Computed values

MoSi2-type Au2Al in I4/mmm, (211) surface by DFT (r2SCAN) → surface energy 0.95 J m-2
BeN₂Zr₄ in Cmcm, (0 2 3)-oriented surface by DFT (r2SCAN) → work function Φ 3.43 eV
ZnH2C4O4 in C2/c, V on C's site by the study of a defect (r2SCAN, along one configuration coordinate) → FWHM of the defect emission band at 300 K 0.57 eV, Huang–Rhys parameter S of the defect center 8.2
neodymium sulfide iodide in R3̄m, interstitial H by the study of a defect in DD-RSH-CAM (with r2SCAN+rVV10's lattice and size correction) (remark: 4f levels left out) → donor ionisation energy E_C − E_D calculated with DD-RSH-CAM 1.74 eV, defect acceptor ionization energy E_A − E_V from DD-RSH-CAM 2.16 eV, DD-RSH-CAM energy separation between the deepest defect level and the nearer of the VBM and CBM 1.74 eV, E_f(H_i⁺) at the VBM (DD-RSH-CAM, relative to H₂ gas) -0.29 eV
As₂NdPd₂ in I4/mmm by DFT (r2SCAN) → volume per atom 19.1 Å^3/atom
ordered In₁.₅Ga₀.₅O₃ in R3̄ by G0W0 with the Bethe-Salpeter equation (from r2SCAN) → lowest direct exciton energy (G0W0+BSE) 3.23 eV, calculated binding energy of the exciton associated with the optical gap 0.18 eV
AgLu₂Ni in P4/mmm by DFT (r2SCAN) → K_0 90 GPa
NaBaAlH6 in P21/c by DFT (r2SCAN) → formation energy per atom -0.41 eV per atom
Ag₃Na₂P₂Rb in R3̄m by r2SCAN+rVV10 → magnetic moment 0.00 Bohr magnetons per atom
AlLaPt in Pnma by DFT (r2SCAN) → K_0 98 GPa
Ca3Ga2P4 in C2/c, (010) surface by DFT (r2SCAN) → surface energy 0.70 J m-2
cubic germanium telluride in Fm3̄m by r2SCAN+rVV10 → K_0 54 GPa; vs experiment: GeTe (rhombohedral, R3m): bulk modulus = 38.7 GPa (ceramic, 300 K, derived from ultrasonic sound velocities)
sodium peroxide in P6̄2m, (101̄1)-oriented surface by DFT (r2SCAN) → surface energy 0.72 J m-2
Al₆C₃N₂ in R3̄m by DFT (r2SCAN) → mass per unit volume 3.07 g/cc, E_hull (compound itself excluded from the hull) 52 meV atom⁻¹, cohesive energy (E_coh) 5.59 eV per atom
Be2SnSiAs4 in I-4, Sb on Sn's site by r2SCAN, against HSE06's band edges → donor CTL below the CB minimum 0.17 eV, distance of the deepest charge transition level from the closer band edge 0.17 eV, peak emission energy E_em of the defect 1.05 eV, classical energy barrier to non-radiative capture at the defect 2.98 eV
Fe₄GaMn in P3m1, (112̄1)-oriented surface by DFT (r2SCAN) → surface energy 2.09 J m-2
Cl₆GdNa₂Tl in R3̄, (101̄1)-oriented surface by DFT (r2SCAN) → E_vac − E_VBM 6.85 eV
AlBCu₂Se₄ in I4̄ by hybrid DFT (HSE06) → calculated minimum direct band gap 2.64 eV, calculated SOC-corrected band gap 2.59 eV
Al₆Mn₅ in Immm by DFT (r2SCAN) → elongation of the equilibrium crystal habit 1.02, Wulff shape flatness 1.01, weighted surface energy of the Wulff shape 1.655 J m-2, ΔE_f (5 nm particle) -0.071 eV per atom, sphericity of the Wulff shape 0.96
CoNi7Si8 in P-1, pH: 0 by a Pourbaix diagram (r2SCAN, with tabulated energies of ions and oxides) → ΔG_pbx (pH 0, 1.23 V) 5.67 eV per atom, proportion of atoms other than O and H forming aqueous or gaseous species at 1.23 V and pH 0 100 %, Pilling–Bedworth ratio for the O-containing solids formed at pH 0 and 1.23 V 0.0
Al₃N₅Sr₃ in P1̄, neutral vacancy on the N sublattice, N-rich by DFT (r2SCAN) → formation energy E_f 4.18 eV
FeLiNiO₄ in C2/c by r2SCAN+U → largest local moment 3.25 μB, saturation magnetisation μ_0M_s 0.00 T, min(E_non-FM) − E_FM -56 meV per magnetic atom
Sc5Pd3 in P63/mcm by DFT (r2SCAN) → calculated E_g 0.00 eV
wurtzite-stannite Cu₂GeHgS₄ in Pmn2₁ by hybrid DFT (HSE06) → calculated E_g 1.24 eV; vs experiment: band gap = 1.6 eV (high-temperature orthorhombic)
germanium ditelluride in Fdd2, (0 1 0)-oriented surface by HSE06, as a correction to r2SCAN+rVV10 → HSE06 ionization potential 5.55 eV, E_vac − E_C (HSE06) 4.27 eV
Lu2Cu2Sn in P4/mbm, (221) surface by DFT (r2SCAN) → work function Φ 3.56 eV
Tb2Pd5Ge2 in P4/mmm by DFT (r2SCAN) → mass per unit volume 10.38 g/cc, E_hull (compound itself excluded from the hull) 6 meV atom⁻¹, N(E_F) 0.31 per eV per atom
ordered Mg₀.₂₅Zn₀.₇₅Te in I4̄2m by hybrid DFT (HSE06) → formation energy per atom -0.71 eV per atom
Mg3Pt3Zn2 in Immm by DFT (r2SCAN) → magnetic moment 0.00 Bohr magnetons per atom
Li₃PaS₄ in P2/c by r2SCAN+rVV10 → magnetic moment 0.00 Bohr magnetons per atom
HgMg₂Te₃ in Cc, neutral vacancy on the Hg sublattice, Hg-rich by r2SCAN+rVV10 → formation energy E_f 2.34 eV
TbBi3S6 in P21/m by r2SCAN+rVV10 → volume per atom 25.1 Å^3/atom